crystal	space group	method	heat of formation [eV atom⁻¹]	observed
VBiEuO5	P-1, triclinic	r2SCAN	-2.5	-
Zr5AsP4	Immm	r2SCAN	-1.5	-
Sr2YTcO6	P21/c	r2SCAN	-2.9	-
Ni2Sc3Ge3	Cmcm, orthorhombic	r2SCAN	-0.9	-
Ca3SiN	Pm-3m, cubic	r2SCAN	-0.8	-
SnMg3Rb2As4	Cm, monoclinic	r2SCAN+rVV10	-0.7	-
TiUNa2N4	P2/m, monoclinic	r2SCAN	-1.2	-
CdCs2BrCl3	Immm, orthorhombic	r2SCAN+rVV10	-1.9	-
Au5Mn	P-62m, hexagonal	r2SCAN	-0.1	-
MgRh2PtB	P4/mmm	r2SCAN	-0.5	-
CrGaInF6	C2, monoclinic	r2SCAN+U	-2.6	-
Co25Ni4	I-43m	r2SCAN	0.1	-
AgPd4B	Immm, orthorhombic	r2SCAN	-0.1	-
NiCu2AsO6	C2/c, monoclinic	r2SCAN+U	-1.0	-
Ga2S3	Cm, monoclinic	r2SCAN+rVV10	-0.8	Ga2S3 (Cc): formation enthalpy -516 kJ/mol (298 K, thermochemical tables)
PbUSiO6·H2O	P21/c	r2SCAN	-2.4	-
Nb3Rb2O5Cl7	C2/c, monoclinic	r2SCAN	-2.3	-
LiCN	Pnma, orthorhombic	r2SCAN	-0.3	formation enthalpy -121 kJ/mol
AgTi2Se4	P2/m	r2SCAN	-1.1	-
TlV2P4O14	P-1, triclinic	r2SCAN+U	-2.4	-
AuMgAs	F-43m, cubic	r2SCAN	-0.4	-
KGeH2F8	P-1, triclinic	r2SCAN	-2.2	-
Ti3Co4Ge2Si2	Immm	r2SCAN	-0.6	-
AlZr2Hf	P4/mmm, tetragonal	r2SCAN	-0.2	-